Computed values

Compound	Space group	Case	Method	Remark	Result	experiment
Zr8Sn2N7	P-3m1	-	r2SCAN+rVV10	-	crystal density 7.29 g/cm³; cohesive energy 6.88 eV atom⁻¹; N(EF) 0.342 per eV per atom	-
ScO(OH)	R-3m	(0001) surface	r2SCAN+rVV10	-	ionisation potential from a semi-local functional 4.35 eV; semilocal EA -0.44 eV	-
CsLiSn2	P-1	-	r2SCAN+rVV10	-	mean surface energy of the equilibrium morphology 0.25 J m⁻²; area fraction of the dominant facet family in the Wulff shape 26 %; flatness of the crystal's equilibrium form 1.01; Wulff shape elongation 1.19; equilibrium crystal shape (ECS) sphericity Ψ 0.90; nanoparticle formation energy (size 5 nm) -0.278 eV atom⁻¹	-
Nb2Co3Ge	P6_3/mmc	-	r²SCAN	-	net magnetization 1.06 μB per atom	-
HfTi4N5	I4/m	-	r²SCAN	-	elastic shear modulus 181 GPa; Young modulus 449 GPa	Ti0.8Hf0.2N (alloy, Fm-3m): Young's modulus = 447 GPa (film, Berkovich nanoindentation)
BaCuSi	P6_3/mmc	-	r²SCAN	-	net magnetization 0.00 μB per atom	-
BaPbTeSe	P4mm	-	r2SCAN+rVV10	-	theoretical band gap Eg 1.37 eV	-
KTl3V2Sb2O12	Pm	-	r2SCAN+rVV10	-	enthalpy of formation -1.87 eV atom⁻¹	-
Si39C41	P-4	(110) surface	r²SCAN	may be polar	surface formation energy 3.65 J m⁻²	-
Zn2BeTe3	Cc	-	r2SCAN+rVV10	-	volume 26.1 Å^3/atom	-
L12 VAl3(111) surface	-	-	r²SCAN	-	work function Φ 4.45 eV	-
MgHgCdZnTe4	I-4	-	an optimally tuned hybrid (PBE-based)	-	tuned short-range exact-exchange admixture 34.5 %; mean-square spread of the Wannier orbital chosen for optimal tuning 3.50 Å²	-